Computed values

Compound & Symmetry & System & Functional & Volume [Å³ per atom] & lab value \\
\hline
orthorhombic GeO$_{2}$Ti$_{2}$ & Pnma & - & DFT (r2SCAN) & 12.1 & - \\
orthorhombic CoFeNb & Imma & - & DFT (r2SCAN) & 13.5 & - \\
tetragonal Ba$_{3}$O$_{5}$Ru & P4/mmm & - & DFT (r2SCAN) & 16.7 & - \\
triclinic Al$_{8}$Fe$_{4}$La & P1 & - & DFT (r2SCAN) & 15.4 & - \\
monoclinic Cu$_{2}$S$_{7}$W & Cm & - & r2SCAN+D4 & 23.2 & - \\
YNi4PSe4 & P3m1 & - & r2SCAN+rVV10 & 18.1 & - \\
orthorhombic CMn6N2 & Pnnm & - & r2SCAN+rVV10 & 10.8 & - \\
orthorhombic CuK$_{2}$O$_{2}$ & Immm & - & hybrid DFT (HSE06) & 15.5 & - \\
monoclinic MgO$_{5}$SbSc & C2/c & - & r2SCAN+rVV10 & 11.5 & - \\
trigonal Co$_{9}$Ta$_{2}$Ti & P$\bar{3}$m1 & - & DFT (r2SCAN) & 11.8 & - \\
rhombohedral CoPd$_{3}$S & R$\bar{3}$c & - & DFT (PBEsol) & 13.3 & - \\
trigonal NiS$_{6}$Sb$_{2}$Sn & P$\bar{3}$1m & - & r2SCAN+rVV10 & 22.0 & - \\
BaCuFeF6 & P212121 & - & r2SCAN+U & 14.2 & - \\
monoclinic AsAu$_{2}$GeNbO$_{10}$Zr & P2$_{1}$ & spin-paired calculation & DFT (r2SCAN) & 12.1 & - \\
orthorhombic Mn$_{3}$O$_{10}$Si$_{2}$ & Pnnm & - & r2SCAN+U & 8.6 & - \\
Mg5SiP2 & R-3m & - & r2SCAN+rVV10 & 20.0 & - \\
orthorhombic Ge$_{2}$Ru$_{3}$ & Pnma & - & DFT (r2SCAN) & 15.2 & - \\
monoclinic MoN$_{5}$Ta$_{2}$ & C2 & - & DFT (r2SCAN) & 12.0 & - \\
orthorhombic CeHgO$_{3}$Rb & Amm2 & - & DFT (r2SCAN) & 18.9 & - \\
hexagonal CdPbSr & P6$_{3}$mc & - & DFT (r2SCAN) & 30.5 & - \\
Sc2V5Fe4Ni2Sb7 & I-4m2 & - & DFT (PBEsol) & 16.9 & - \\
trigonal HoMnPS & P3m1 & - & r2SCAN+rVV10 & 21.6 & - \\
rhombohedral BaHfTe$_{2}$ & R$\bar{3}$ & - & DFT (r2SCAN) & 36.8 & - \\
orthorhombic CmTeI & Pmmn & - & r2SCAN+rVV10 & 39.7 & - \\
triclinic CrHf$_{3}$N$_{5}$ & P$\bar{1}$ & - & DFT (r2SCAN) & 12.1 & - \\
orthorhombic B$_{4}$GaMo$_{2}$V & Pmmm & - & DFT (r2SCAN) & 9.8 & - \\
monoclinic Au$_{2}$CuSe$_{4}$Ti & P2$_{1}$/m & - & r2SCAN+rVV10 & 20.8 & - \\
monoclinic Cu$_{2}$O$_{6}$Ru & P2$_{1}$/m & - & DFT (r2SCAN) & 14.1 & - \\
trigonal Sn$_{6}$TiZn & P3m1 & - & DFT (r2SCAN) & 28.9 & - \\
monoclinic AgBa$_{2}$C & C2/m & - & DFT (r2SCAN) & 38.7 & - \\
orthorhombic MoO$_{4}$Sn$_{2}$ & Pbam & - & r2SCAN+rVV10 & 15.1 & - \\
orthorhombic CuFeO$_{2}$ & Pmc2$_{1}$ & - & hybrid DFT (HSE06) & 11.9 & CuFeO2 (R-3m): volume 11.41 Å³/atom (diffraction) \\